Computed values

Q: What does PBEsol give for H6MnO3F3 (R3m) (remark: doubtful)?
A: The density is 2.141 g/cm³, the lattice constant a is 6.833 Å and the lattice constant c is 9.551 Å.
When H6MnO3F3 (NiSnCl6(H2O)6 (I6_1) type, R-3) is measured, the density is 2.114 g/cm³ (powder, X-ray density).

Q: What does r2SCAN+rVV10 give for cubic CSe₂ (Pa3̄, cubic)?
A: The density is 5.467 g/cm³, the mean distance to the nearest neighbour is 2.406 Å, the lattice constant a is 5.911 Å and the shortest distance from C to another atom is 2.468 Å.

Task: estimate the r²SCAN result for monoclinic ZrO₂.
Answer: density 5.770 g/cm³, mean distance to the nearest neighbour 2.089 Å, lattice constant a 5.156 Å, lattice constant b 5.229 Å, lattice constant c 5.333 Å and β of the conventional cell 99.39 °
Measurements on ZrO2 (P21/c) find a density of 5.7 g/cm³ (monoclinic, given as specific gravity) and a = 5.147, b = 5.205, c = 5.319 Å (powder XRD, on the paper's own axes).

Task: estimate the HSE06 result for rhombohedral NbRbO₃ (R3m, rhombohedral).
Answer: density 5.486 g/cm³, mean distance to the nearest neighbour 2.050 Å, lattice constant a 5.774 Å, lattice constant c 7.120 Å and mean distance from the Rb site to its 12 nearest neighbours 2.897 Å

Q: What does r2SCAN+D3(BJ) give for monoclinic Zr₂HfS₂Te₃Se (Cm, monoclinic) (ordered, space group Cm, 38% unlike pairs)?
A: The density is 6.001 g/cm³ and the mean distance to the nearest neighbour is 2.676 Å.

Task: estimate the r2SCAN+D3(BJ) result for CAl4Cl6O (R3m) (at 1 GPa).
Answer: density 1.970 g/cm³, mean distance to the nearest neighbour 1.944 Å and mean distance from the Al site to its first shell of neighbours 2.228 Å

Q: What does r²SCAN give for cubic Pt₇Si (Fm3̄m, cubic)?
A: The density is 19.25 g/cm³, the mean distance to the nearest neighbour is 2.770 Å, the lattice constant a is 7.834 Å and the mean distance from the Si site to its 12 nearest neighbours is 2.770 Å.

Task: estimate the PBEsol result for tetragonal Fe₂CsSb₂ (I4/mmm, tetragonal).
Answer: density 6.748 g/cm³, mean distance to the nearest neighbour 2.768 Å, lattice constant a 3.595 Å, lattice constant c 18.59 Å and mean distance from the Sb site to its 4 nearest neighbours 2.581 Å
As measured, Fe2CsSb2 (I4/mmm) has a = 4.074, c = 14.838 Å (diffraction).

Task: estimate the r²SCAN result for monoclinic W₂Al₂O₇ (C2/m, monoclinic).
Answer: density 7.285 g/cm³, mean distance to the nearest neighbour 1.788 Å, lattice constant a 7.009 Å and β of the conventional cell 103.6 °

Task: estimate the PBEsol result for tetragonal Ni₂Pt₂Pd₃Mn₃ (P4mm, tetragonal).
Answer: density 12.23 g/cm³, mean distance to the nearest neighbour 2.580 Å, lattice constant a 2.805 Å, lattice constant c 17.11 Å and mean distance from the Pd site to its first shell of neighbours 2.769 Å

Q: What does PBEsol give for Fe2Ni3Pd4 (C2/m)?
A: The density is 10.41 g/cm³, the mean distance to the nearest neighbour is 2.539 Å, the lattice constant a is 8.166 Å, the lattice constant b is 3.741 Å, the lattice constant c is 7.781 Å and the β of the conventional cell is 106.8 °.

Q: What does PBEsol give for NdBiO2Te (P21/m)?
A: The density is 7.869 g/cm³, the mean distance to the nearest neighbour is 2.484 Å, the lattice constant a is 7.029 Å, the lattice constant b is 4.086 Å, the lattice constant c is 7.872 Å and the β of the conventional cell is 106.8 °.

Q: What does r²SCAN give for monoclinic NiCuNaSe₂ (Cm, monoclinic)?
A: The density is 5.415 g/cm³, the mean distance to the nearest neighbour is 2.505 Å, the lattice constant a is 6.683 Å, the lattice constant b is 3.856 Å, the lattice constant c is 7.216 Å and the β of the conventional cell is 90.03 °.

Task: estimate the r²SCAN result for hexagonal CoCuNb (P6₃/mmc, hexagonal).
Answer: density 9.041 g/cm³, mean distance to the nearest neighbour 2.461 Å, lattice constant a 4.308 Å, lattice constant c 4.923 Å and mean distance from the Cu site to its 14 nearest neighbours 2.730 Å

Task: estimate the PBEsol result for monoclinic AgNiCo₂ (P2₁/m, monoclinic).
Answer: density 9.786 g/cm³, mean distance to the nearest neighbour 2.453 Å, lattice constant a 4.525 Å, lattice constant b 2.587 Å, lattice constant c 8.397 Å and β of the conventional cell 100.9 °

Q: What does PBEsol give for orthorhombic ordered Mo₀.₂₅W₀.₇₅ (Cmcm, orthorhombic)?
A: The density is 17.19 g/cm³, the mean distance to the nearest neighbour is 2.726 Å, the lattice constant a is 6.306 Å, the lattice constant b is 8.912 Å, the lattice constant c is 4.451 Å and the mean distance from the W site to its 14 nearest neighbours is 2.909 Å.

Task: estimate the r²SCAN result for tetragonal Al₅AgCu₄ (P4/mmm, tetragonal) (uniaxially strained by -1.2% along [110]).
Answer: density 6.021 g/cm³ and mean distance to the nearest neighbour 2.597 Å

Q: What does PBEsol give for trigonal NiMo₄Cr (P3m1, trigonal)?
A: The density is 9.667 g/cm³, the mean distance to the nearest neighbour is 2.656 Å, the lattice constant a is 2.690 Å, the lattice constant c is 13.55 Å and the mean distance from the Cr site to its 12 nearest neighbours is 2.691 Å.

Q: What does r²SCAN give for tetragonal TaHfGe (I4/mmm, tetragonal)?
A: The density is 13.12 g/cm³, the mean distance to the nearest neighbour is 2.752 Å, the lattice constant a is 3.855 Å, the lattice constant c is 14.72 Å and the mean distance from the Hf site to its 5 nearest neighbours is 2.786 Å.

Q: What does r²SCAN give for rhombohedral In₂AgAu₂Co (R3m, rhombohedral)?
A: The density is 10.37 g/cm³, the mean distance to the nearest neighbour is 2.709 Å, the lattice constant a is 4.482 Å, the lattice constant c is 21.84 Å and the mean distance from the Co site to its 7 nearest neighbours is 2.864 Å.

Q: What does r²SCAN give for CdCu4S5 (I-4)?
A: The density is 4.697 g/cm³, the mean distance to the nearest neighbour is 2.265 Å, the lattice constant a is 8.358 Å, the lattice constant c is 5.333 Å and the mean distance from the Cd site to its 4 nearest neighbours is 2.529 Å.

Q: What does r²SCAN give for Cu2HgSnS4 (Ama2)?
A: The density is 5.550 g/cm³, the mean distance to the nearest neighbour is 2.333 Å, the lattice constant a is 7.836 Å, the lattice constant b is 7.858 Å and the lattice constant c is 11.17 Å.
In experiments on Cu2HgSnS4 (tetragonal, I-42m), the density is 5.56 g/cm³.

Task: estimate the r²SCAN result for trigonal Au₂CdBaAs₂ (P3̄m1, trigonal).
Answer: density 9.376 g/cm³, mean distance to the nearest neighbour 2.797 Å, lattice constant a 4.464 Å, lattice constant c 8.144 Å and mean distance from the Cd site to its 12 nearest neighbours 3.116 Å

Q: What does r²SCAN give for rhombohedral VNiO₃ (R3̄, rhombohedral)?
A: The density is 5.428 g/cm³, the mean distance to the nearest neighbour is 1.883 Å, the lattice constant a is 4.940 Å, the lattice constant c is 13.69 Å and the mean distance from the V site to its 6 nearest neighbours is 1.955 Å.